Simulation summary

* BaLaMgNbO6 (R3): r2SCAN net spin moment 0.00 μB/atom
* ordered Zr0.5Ti0.5Ge0.5Si1.5 (C2): PBEsol shear modulus 102 GPa, E-modulus 247 GPa
* Cu2S4SiSr (I-42m): HSE06+D3 calculated lowest direct bandgap 2.30 eV, calculated E_gap with SO coupling 2.29 eV, crystallographic density Dx 4.08 g/cc, energy above the lowest-energy combination of other phases -10 meV per atom; vs observed: Cu2S4SiSr (P31): smallest direct gap 3.4 eV (powder, diffuse reflectance); Cu2S4SiSr (phase not stated): density 3.825 g/cm³ (X-ray density, trigonal); Cu2S4SiSr (trigonal): band gap 3.04 eV
* C6Cr2FeSb2Te2 (P-3m1): r2SCAN mean atomic volume 18.6 Å3/atom
* BaC2K4N4O (C2/m), (001) surface: r2SCAN surface energy σ 0.26 J m⁻²
* GdHf3Ti8O23Cl (P1): r2SCAN crystallographic density Dx 5.67 g/cc, energy above the lowest-energy combination of other phases 83 meV per atom, atomisation energy per atom 6.90 eV/atom
* NiO3Pt (P2_1/c): r²SCAN+U ΔEf -0.89 eV/atom
* Nb2Sb3S4 (P-1): r²SCAN+D4 bulk modulus K 36 GPa
* BeNaSb (P6_3/mmc): r²SCAN+rVV10 shear modulus 28 GPa, E-modulus 68 GPa
* BBe7Co4Nb3 (Fm-3m): r2SCAN ΔEf -0.29 eV/atom
* Al4BeMgN8Si2 (Pm), Na_i: r²SCAN, against HSE06's band edges donor energy level below the bottom of the conduction band 1.16 eV, acceptor transition level relative to the valence band maximum 5.13 eV, ionization energy of the deepest defect level, measured from the nearer band edge 1.16 eV
* GaIMgO6 (P4_2nm): r²SCAN+rVV10 shear modulus 99 GPa, E-modulus 252 GPa